First-principles data

Crystal; Space group; Theory; Incompressibility [GPa]; lab value
tetragonal GaAlCdS4; I-4, #82; DFT (PBEsol); 41; -
cubic Co7Zr4Si6; Im-3m, #229; DFT (PBEsol); 196; -
orthorhombic CuAgAs2S2; Pmn2_1, #31; PET-OMAD-S (machine-learned potential); 65; -
orthorhombic GaIn4P5; Imm2, #44; DFT (PBEsol); 69; -
Hf5Zr; P-6m2; DFT (PBEsol); 111; -
SnGeSi22; P1; PET-OMAD-S (machine-learned potential); 84; -
Ti2RuAl; P4/mmm; MACE-MPA-0 (machine-learned potential); 126; -
PbSn3O8; Cmmm; DFT (PBEsol); 174; -
cubic Rh3Ru; Pm-3m, #221; DFT (PBEsol); 310; -
CdO; F-43m; vdW-DF; 87; CdO (Fm-3m): bulk modulus 147 GPa (powder, high-pressure X-ray diffraction)
orthorhombic CuSrBaO3; Imm2, #44; SevenNet-l3i5 (machine-learned potential); 88; -
TaNb; Pm-3m; DFT (PBEsol); 195; -